First-principles data

Crystal; Symmetry; System; Functional; Remark; Result; measured
BeTe; F-43m; +2% strain along [111], no Poisson relaxation; CHGNet 0.3.0 (machine-learned potential); -; "energy relative to the unstrained structure 3.083 meV per atom; uniaxial stress (+ tensile, − compressive) 2.175 GPa"; -
ordered Al0.75In0.25P; P-43m; -; HSE06@PBE; -; theoretical energy band gap 2.40 eV; -
Cd3STe2; I-4m2; -; PBEsol+D3; -; effective mass of electrons 0.07 mₑ; -
Ga2AlN3; I-4m2; -1% biaxial strain in the (001) plane; HSE06 hybrid DFT; -; theoretical smallest direct gap 3.809 eV; Ga2AlN3 (alloy, P63mc): band gap = 4.09 eV (film, photoluminescence peak)
alpha-NiS; P63/mmc; at 15 GPa; SevenNet-0 (machine-learned potential); doubtful: it relaxed to a cell whose proportions differ from the given one's by over 8%; mean atomic volume 11.9 Å³ per atom; NiS (P63/mmc) at ambient pressure: volume = 13.71 Å³/atom (300 K, diffraction)
GaB2As2Sb; I-4m2; -; DFT-LDA; -; K_0 105 GPa; -
ZrV2C3; I4/mmm; -; GGA-PBEsol; without LO-TO splitting; ω_max(Γ) 719 cm^-1; -
RuNiSi2; P4/mmm; -; AM05; -; "density of electronic states g(E) within roughly 0.2 eV on either side of the Fermi level 0.341 states/eV per atom; ⟨v_F⟩ 4.778 10⁵ m/s"; -